{"formula": "ZrSi2-type hafnium digermanide", "xc": "vdW-DF3-opt2", "V/N [Å³/atom]": 18, "experiment": "volume 18.03 Å³/atom (diffraction)"}
{"formula": "Mo4AuGeC2", "sg": "P-6m2", "xc": "r2SCAN meta-GGA", "V/N [Å³/atom]": 14}
{"formula": "CrCo2PdN", "sg": "P4/mmm", "case": "+2.4% uniaxial strain along [001]", "xc": "GGA-PBEsol", "V/N [Å³/atom]": 11}
{"formula": "rammelsbergite (NiAs2)", "sg": "Pnnm", "case": "+0.75% biaxial strain in the (001) plane", "xc": "r²SCAN+rVV10", "V/N [Å³/atom]": 16, "experiment": "unstrained NiAs2 (Pnnm): volume 16.29 Å³/atom (diffraction)"}
{"formula": "CdAl4Sb4Se", "sg": "R3m", "xc": "HSE06 hybrid DFT", "V/N [Å³/atom]": 29}
{"formula": "IrGa2", "sg": "C2/m", "xc": "MACE-MPA-0 (machine-learned potential)", "V/N [Å³/atom]": 16, "experiment": "IrGa2 (Cmcm): volume 15.32 Å³/atom (diffraction)"}
{"formula": "Ca2YSbO6", "sg": "Fm-3m", "xc": "r2SCAN meta-GGA", "V/N [Å³/atom]": 14}
{"formula": "Al7As3Sb4", "sg": "R3", "xc": "GGA-PBEsol", "V/N [Å³/atom]": 26}
{"formula": "TaW3S8", "sg": "P-6m2", "xc": "r²SCAN+rVV10", "V/N [Å³/atom]": 18}
{"formula": "beta1-trinickel silicide", "case": "-1% biaxial strain in the (110) plane", "xc": "MS-PBEl", "V/N [Å³/atom]": 10}
{"formula": "Cd3BeSeTe3", "sg": "P3m1", "xc": "GGA-PBEsol", "V/N [Å³/atom]": 30}
{"formula": "A15 tantalum", "xc": "MACE-MPA-0 (machine-learned potential)", "V/N [Å³/atom]": 19, "experiment": "Ta (P-421m): volume 18.34 Å³/atom (diffraction)"}
{"formula": "Zr2Ta2C3", "sg": "C2/m", "case": "at 1.5 GPa", "xc": "r2SCAN meta-GGA", "V/N [Å³/atom]": 14}
{"formula": "LaAlTeSe", "sg": "Pm", "xc": "GGA-PBEsol", "V/N [Å³/atom]": 26}
{"formula": "LiLa2RuO6", "sg": "C2/m", "case": "-1.2% biaxial strain in the (001) plane", "xc": "r2SCAN meta-GGA", "V/N [Å³/atom]": 12, "experiment": "unstrained LiLa2RuO6 (P21/c): volume 12.20 Å³/atom (diffraction)"}
{"formula": "Y4P3Bi", "sg": "Pm-3m", "case": "at 1 GPa", "xc": "r2SCAN meta-GGA", "V/N [Å³/atom]": 25}
{"formula": "tetragonal barium titanate", "case": "-2.4% uniaxial strain along [110]", "xc": "vdW-DF-C09", "V/N [Å³/atom]": 13, "experiment": "unstrained BaTiO3 (P4mm): volume 12.81 Å³/atom (298 K, diffraction)"}
{"formula": "KLaTi2O6", "sg": "Amm2", "xc": "GGA-PBEsol", "V/N [Å³/atom]": 12}
{"formula": "Mg2PbHg4Se7", "sg": "R3m", "case": "at 4 GPa", "xc": "GGA-PBEsol", "V/N [Å³/atom]": 27}
{"formula": "W4NiGaS8", "sg": "F-43m", "xc": "r2SCAN meta-GGA", "V/N [Å³/atom]": 17}
{"formula": "PbNi2F6", "sg": "P-31m", "xc": "SevenNet-l3i5 (machine-learned potential)", "V/N [Å³/atom]": 15}
{"formula": "Cd7MgS7Se", "sg": "R3m", "xc": "r2SCAN meta-GGA", "V/N [Å³/atom]": 26}
{"formula": "Nb3Ir2", "sg": "P4/mmm", "xc": "GGA-PBEsol", "V/N [Å³/atom]": 16}
{"formula": "α-tetrathiafulvalene (C6H4S4)", "sg": "P2_1/c", "case": "at 1.5 GPa", "xc": "rVV10", "V/N [Å³/atom]": 13, "experiment": "C6H4S4 (P21/c) at ambient pressure: volume 13.85 Å³/atom (98 K, diffraction)"}
{"formula": "SrBi2TiO6", "sg": "R3", "xc": "r2SCAN meta-GGA", "V/N [Å³/atom]": 15}
{"formula": "CN6O", "sg": "Pnma", "case": "at 3 GPa", "xc": "rev-vdW-DF2", "V/N [Å³/atom]": 11, "experiment": "CN6O (Pnma) at ambient pressure: volume 13.58 Å³/atom (150 K, diffraction)"}
{"formula": "NiCu6", "sg": "Fmmm", "xc": "MACE-MPA-0 (machine-learned potential)", "V/N [Å³/atom]": 12}
{"formula": "BiTe (bismuth monotelluride)", "sg": "F-43m", "xc": "PET-OMAD-S (machine-learned potential)", "V/N [Å³/atom]": 46, "experiment": "BiTe (P-3m1): volume 33.89 Å³/atom (diffraction)"}
{"formula": "La8As4Sb3P", "sg": "I4/mmm", "case": "+1.5% uniaxial strain along [001]", "xc": "r2SCAN meta-GGA", "V/N [Å³/atom]": 32}
{"formula": "ZrMoSn2S8", "sg": "C2/m", "xc": "GGA-PBEsol", "V/N [Å³/atom]": 22}
{"formula": "WAl8", "sg": "I4/mmm", "case": "+2% biaxial strain in the (001) plane", "xc": "HSE06 hybrid DFT", "V/N [Å³/atom]": 16}
{"formula": "RhNiCu3Al5", "sg": "P4mm", "xc": "HSEsol", "V/N [Å³/atom]": 13}